When Ag (Fm-3m) is measured, the volume is 17.06 Å³/atom (diffraction).
Q: What does GFN1-xTB (tight binding) give for fcc Ag?
A: The atomic volume is 18.9 A^3/atom.

Task: estimate the r2SCAN meta-GGA result for Sn$_2$GeTe$_3$ in P-3m1, #164 (+1% biaxial strain in the (11-20) plane).
Answer: atomic volume 30.9 A^3/atom

Q: What does MACE-MPA-0 (machine-learned potential) give for CoNi$_3$Cu$_2$Sn$_2$ in Pm, #6 (+2.4% biaxial strain in the (010) plane)?
A: The atomic volume is 13.7 A^3/atom.

In the lab, TiPt (Pm-3m) shows a volume of 16.26 Å³/atom (diffraction).
Q: What does EAM (force field) give for beta-TiPt?
A: The atomic volume is 16.7 A^3/atom.

Q: What does DFT (PBEsol) give for Zr2Ti2CoPt in C2/m (-1% biaxial strain in the (100) plane)?
A: The atomic volume is 16.4 A^3/atom.

Q: What does DFT (PBEsol) give for MnRhNiSi in F-43m?
A: The atomic volume is 12.1 A^3/atom.

Task: estimate the PET-OMat-S (machine-learned potential) result for ZrTiO4 in C2/m.
Answer: atomic volume 13.7 A^3/atom

Task: estimate the r2SCAN meta-GGA result for AsTe in P6$_3$/mmc, #194 (started as wurtzite).
Answer: atomic volume 31.5 A^3/atom

Task: estimate the DFT (PBE) result for MgCd$_3$S$_2$Se$_2$ in P3m1, #156.
Answer: atomic volume 27.3 A^3/atom

Experiment gives AuSn (P63/mmc) a volume of 22.35 Å³/atom (diffraction).
Task: estimate the SCAN result for NiAs-type AuSn.
Answer: atomic volume 22.3 A^3/atom

Q: What does LAK give for Pb3Ti2SnO9 in Pm (+2.25% biaxial strain in the (001) plane)?
A: The atomic volume is 13.9 A^3/atom.

Task: estimate the DFT (PBEsol) result for CaYPS in P4/mmm, #123.
Answer: atomic volume 22.1 A^3/atom

As measured, SnCu (P63/mmc) has a volume of 19.33 Å³/atom (diffraction).
Task: estimate the DFT-LDA result for NiAs-type SnCu.
Answer: atomic volume 17.9 A^3/atom

In the lab, CsMnI3 (P63/mmc) shows a volume of 40.42 Å³/atom (diffraction).
Q: What does MACE-MPA-0 (machine-learned potential) give for CsMnI$_3$ in P6$_3$/mmc, #194?
A: The atomic volume is 42.8 A^3/atom.

As measured, Ge (Fd-3m) has a volume of 22.64 Å³/atom (298 K, diffraction).
Q: What does DFT (PBEsol) give for diamond-cubic Ge in Fd-3m, #227?
A: The atomic volume is 22.8 A^3/atom.

Task: estimate the PBE+D3(BJ) result for Ca4Bi2O in I4/mmm (+3% uniaxial strain along [001]).
Answer: atomic volume 26.8 A^3/atom

Task: estimate the DFT (PBEsol) result for ordered NaCl$_{0.8}$Br$_{0.2}$ in R-3m, #166 (-1.2% biaxial strain in the (11-20) plane).
Answer: atomic volume 22.5 A^3/atom

Q: What does DFT (PBEsol) give for ordered Sc$_{0.5}$In$_{0.5}$N in P4/mmm, #123 (-1% uniaxial strain along [110])?
A: The atomic volume is 11.9 A^3/atom.

Task: estimate the DFT (PBE) result for BaSrHfZrO$_6$ in P2/m, #10.
Answer: atomic volume 14.6 A^3/atom

In experiments on unstrained LiNbO3 (R-3c), the volume is 10.29 Å³/atom (diffraction).
Q: What does PET-OMAD-S (machine-learned potential) give for paraelectric LiNbO$_3$ (-1% biaxial strain in the (11-20) plane)?
A: The atomic volume is 10.4 A^3/atom.

Task: estimate the PBE+D3(BJ) result for TiSnS$_3$Te in P3m1, #156 (+0.5% biaxial strain in the (0001) plane).
Answer: atomic volume 22.6 A^3/atom

Task: estimate the DFT (PBE) result for ZrTi2N3 in P-3m1 (-0.75% uniaxial strain along [0001]).
Answer: atomic volume 10.4 A^3/atom

Q: What does optB86b-vdW give for PbSnAs$_2$ in R3m, #160 (+1.6% biaxial strain in the (0001) plane)?
A: The atomic volume is 34.6 A^3/atom.

When WO3 (P21/c) is measured, the volume is 13.24 Å³/atom (diffraction).
Task: estimate the DFT-LDA result for WO$_3$ in P-42$_1$m, #113.
Answer: atomic volume 13.7 A^3/atom

Task: estimate the DFT-LDA result for RuPt in R-3m, #166.
Answer: atomic volume 13.9 A^3/atom

In experiments on GaP (F-43m), the volume is 20.24 Å³/atom (diffraction).
Task: estimate the r2SCAN meta-GGA result for GaP in R-3m, #166.
Answer: atomic volume 20.3 A^3/atom

Q: What does PET-OMAD-S (machine-learned potential) give for PdNiSi$_2$ in Pmn2$_1$, #31 (-1.2% biaxial strain in the (010) plane)?
A: The atomic volume is 13.1 A^3/atom.

Task: estimate the DFT-LDA result for ZrSiC$_2$ in P6$_3$mc, #186.
Answer: atomic volume 12.8 A^3/atom

Task: estimate the Tersoff (force field) result for ordered Ge$_{0.25}$Si$_{0.75}$ in P-4m2, #115 (+2% biaxial strain in the (100) plane).
Answer: atomic volume 21.2 A^3/atom

Q: What does DFT (PBE) give for HfTiO4 in I41md?
A: The atomic volume is 11.6 A^3/atom.

Q: What does PET-OMAD-S (machine-learned potential) give for NaAuRe$_2$O$_8$ in I-4, #82 (at 1.5 GPa)?
A: The atomic volume is 13.2 A^3/atom.

Experiment gives unstrained InF3 (R-3c) a volume of 15.19 Å³/atom (diffraction).
Q: What does DFT (PBE) give for InF$_3$ in Pm-3m, #221 (-3% biaxial strain in the (110) plane)?
A: The atomic volume is 17.8 A^3/atom.